Calculated properties

r²SCAN predicts that RbAg3Se2 (C2/m) has a cell parameter a of 16.64 Å, a lattice parameter b of 4.396 Å and a unit cell dimension c of 8.997 Å. In experiments on RbAg3Se2 (C2/m), a = 16.654, b = 4.407, c = 8.854 Å (diffraction, on the paper's own axes).
r²SCAN predicts that Mg3Cd3Hg9P2Te13 (Cm) (close pair) has a cell parameter a of 7.907 Å, a lattice parameter b of 13.72 Å, a unit cell dimension c of 18.64 Å and a minimum distance between the two phosphorus atoms of 4.263 Å.
r²SCAN gives a substitutional Mg impurity at the Al site in B8 AlAs (1 of 18 replaced) a cell parameter a of 3.764 Å, a unit cell dimension c of 5.934 Å, a ⟨dNN⟩ (dopant site, 6-fold coordination) of 2.678 Å and a volume change per atom of 0.640 %.
r²SCAN gives Mg2GeO4 (Fd-3m) a cell parameter a of 8.248 Å. As measured, it has a = 8.255 Å (spinel).
r²SCAN gives a substitutional In impurity at the Cd site in Ag2CdSnSe4 (Pm) (1 of 4 replaced) a cell parameter a of 7.024 Å, a lattice parameter b of 4.319 Å, a unit cell dimension c of 7.485 Å, a ⟨dNN⟩ (dopant site, 4-fold coordination) of 2.610 Å and a volume change per atom of 0.393 %.
r²SCAN gives a substitutional Cl impurity at the Se site (site 2 of 2) in Pb8SSe6Te (Cmmm) (1 of 12 replaced) a cell parameter a of 8.773 Å, a lattice parameter b of 24.82 Å, a unit cell dimension c of 4.387 Å, a ⟨dNN⟩ (dopant site, 6-fold coordination) of 3.191 Å and a volume change per atom of 0.375 %.
r²SCAN+D3(BJ) gives In3GaSe2S2 (Cm) a cell parameter a of 11.26 Å, a lattice parameter b of 3.912 Å, a ρ of 5.346 g/cm3, a mean nearest-neighbour distance of 2.523 Å, an angle between the a and c axes of the conventional cell of 110.4 deg and a mean In–neighbor distance (4 nearest neighbors) of 2.642 Å.
r²SCAN gives a substitutional Cl impurity at the B site in AlB2-type TiB2 (1 of 16 replaced) a cell parameter a of 3.091 Å, a unit cell dimension c of 3.258 Å, a ⟨dNN⟩ (dopant site, 3-fold coordination) of 2.056 Å and a volume change per atom of 5.247 %.
PBEsol predicts that a substitutional Cd impurity at the Au site (site 1 of 2) in Au4InSb (P2/c) (1 of 16 replaced) has a cell parameter a of 7.102 Å, a lattice parameter b of 6.525 Å, a unit cell dimension c of 5.565 Å, a ⟨dNN⟩ (dopant site, 9-fold coordination) of 2.956 Å and a volume change per atom of 0.779 %.
r²SCAN predicts that a substitutional Zn impurity at the Ag site in CsRb2Ag3Bi2 (R-3m) (1 of 12 replaced) has a cell parameter a of 6.523 Å, a unit cell dimension c of 23.65 Å, a ⟨dNN⟩ (dopant site, 2-fold coordination) of 2.654 Å and a volume change per atom of -0.011 %.
r²SCAN predicts that a substitutional Hf impurity at the Ta site in Ta3Zn2N (P4_132) (1 of 12 replaced) has a cell parameter a of 6.972 Å, a ⟨dNN⟩ (dopant site, 2-fold coordination) of 2.202 Å and a volume change per atom of 0.906 %.
r²SCAN+rVV10 gives TiMoSeTe3 (P3m1) a cell parameter a of 3.570 Å and a unit cell dimension c of 27.65 Å.
r²SCAN predicts that a substitutional Ag impurity at the Ir site in D019 WIr3 (P6_3/mmc) (1 of 18 replaced) has a cell parameter a of 5.519 Å, a unit cell dimension c of 4.413 Å, a ⟨dNN⟩ (dopant site, 12-fold coordination) of 2.770 Å and a volume change per atom of 0.698 %.
r²SCAN predicts that Hg substituting for Zn (site 2 of 7) in MgZn7S4Se4 (P1) (1 in 14) has a cell parameter a of 3.956 Å, a lattice parameter b of 7.580 Å, a unit cell dimension c of 12.30 Å, a ⟨dNN⟩ (dopant site, 4-fold coordination) of 2.586 Å and a volume change per atom of 1.722 %.
r²SCAN predicts that a substitutional Ru impurity at the Ta site in double perovskite Sr2YTaO6 (1 of 4 replaced) has a cell parameter a of 5.797 Å, a lattice parameter b of 5.865 Å, a unit cell dimension c of 10.05 Å, a ⟨dNN⟩ (dopant site, 6-fold coordination) of 1.965 Å and a volume change per atom of -0.728 %.
r²SCAN gives a substitutional Sr impurity at the Mo site in majindeite (Mg2Mo3O8) (1 of 6 replaced) (remark: doubtful: the cells may differ in a second way, such as a distortion that only some of them made, so their differences needn't come from the stated change) a cell parameter a of 6.115 Å and a unit cell dimension c of 9.903 Å.
PBEsol gives a (100) thin film of La2SnSe5 (with a thickness of about 12 Å, orientation given in the ordered crystal's own axes) a cell parameter a of 4.201 Å, a lattice parameter b of 11.69 Å, a mean nearest-neighbour distance of 2.806 Å and a thickness between the outermost atoms of 11.17 Å.
r²SCAN+rVV10 gives a substitutional Fe impurity at the Mo site (next to 4 Se and 2 Te) in TaMoSe3Te (Pmm2) (12.5% Fe doping) a cell parameter a of 3.436 Å, a lattice parameter b of 13.37 Å, a unit cell dimension c of 5.939 Å, a ⟨dNN⟩ (dopant site, 6-fold coordination) of 2.542 Å and a volume change per atom of 0.022 %.
r²SCAN gives RbTcF6 (R-3m) a cell parameter a of 7.662 Å, a ρ of 3.862 g/cm3 and a mean nearest-neighbour distance of 2.006 Å.
HSE06 gives a substitutional Sn impurity at the Pb site in Na2PbI4 (Cmmm) (12.5% Sn doping) a cell parameter a of 9.220 Å, a lattice parameter b of 13.13 Å, a unit cell dimension c of 4.615 Å, a ⟨dNN⟩ (dopant site, 6-fold coordination) of 3.197 Å and a volume change per atom of -0.165 %.
r²SCAN gives MgPt2Ga (P6_3/mmc) a cell parameter a of 4.242 Å, a unit cell dimension c of 8.522 Å, a ρ of 12.11 g/cm3, a mean nearest-neighbour distance of 2.623 Å and a shortest interatomic contact of 2.559 Å.
r²SCAN predicts that a substitutional Al impurity at the B site in LaBS3 (C2/m) (1 of 8 replaced) has a cell parameter a of 10.64 Å, a lattice parameter b of 8.369 Å, a unit cell dimension c of 4.537 Å, a ⟨dNN⟩ (dopant site, 4-fold coordination) of 2.195 Å and a volume change per atom of 2.666 %.
r²SCAN predicts that Rb substituting for Sr in SrIn2SnO6 (R3) (1 in 4) has a cell parameter a of 5.623 Å, a unit cell dimension c of 15.00 Å, a ⟨dNN⟩ (dopant site, 6-fold coordination) of 2.742 Å and a volume change per atom of 0.818 %.
HSE06+D3 gives Cd substituting for Hg in HgO (P3221) (1 in 12) a cell parameter a of 3.646 Å, a unit cell dimension c of 8.805 Å, a ⟨dNN⟩ (dopant site, 2-fold coordination) of 2.137 Å and a volume change per atom of -3.003 %.
r²SCAN predicts that Ca3Pd2 (P4/mbm) has a cell parameter a of 7.785 Å and a unit cell dimension c of 4.159 Å.
r²SCAN predicts that a substitutional Nb impurity at the W site in Sr2CaWN4 (Pmn2_1) (1 of 4 replaced) has a cell parameter a of 7.698 Å, a lattice parameter b of 6.870 Å, a unit cell dimension c of 5.651 Å, a ⟨dNN⟩ (dopant site, 4-fold coordination) of 1.958 Å and a volume change per atom of 0.758 %.
r²SCAN gives Si substituting for Sb (next to 2 Al and 2 In) in InAl3AsSb3 (Pm) (1 in 12) a cell parameter a of 7.450 Å, a lattice parameter b of 4.302 Å, a unit cell dimension c of 7.552 Å, a ⟨dNN⟩ (dopant site, 4-fold coordination) of 2.502 Å and a volume change per atom of -1.647 %.
r²SCAN gives Zr substituting for Ta in TaAs2 (C2/m) (6.25% Zr) a cell parameter a of 9.379 Å, a lattice parameter b of 3.419 Å, a unit cell dimension c of 7.833 Å, a ⟨dNN⟩ (dopant site, 11-fold coordination) of 2.906 Å and a volume change per atom of 0.641 %.
r²SCAN predicts that a substitutional Ir impurity at the Co site (site 1 of 3) in Co3Cu2Al2 (R3m) (16.7% Ir doping) has a cell parameter a of 2.651 Å, a unit cell dimension c of 43.29 Å, a ⟨dNN⟩ (dopant site, 12-fold coordination) of 2.633 Å and a volume change per atom of 2.793 %.
r²SCAN gives Nb4WSi3 (I4/mcm) a cell parameter a of 9.947 Å, a unit cell dimension c of 5.056 Å, a ρ of 8.495 g/cm3, a mean nearest-neighbour distance of 2.606 Å and a shortest interatomic contact of 2.528 Å.
r²SCAN gives Y4RuCu2Zn (R-3m) a cell parameter a of 4.914 Å, a unit cell dimension c of 24.01 Å, a ρ of 6.441 g/cm3, a mean nearest-neighbour distance of 2.946 Å and a shortest interatomic contact of 2.892 Å.
r²SCAN predicts that a substitutional Se impurity at the Bi site in SrAuBi (P6_3/mmc) (1 of 8 replaced) has a cell parameter a of 4.849 Å, a unit cell dimension c of 8.680 Å, a ⟨dNN⟩ (dopant site, 3-fold coordination) of 2.785 Å and a volume change per atom of -1.882 %.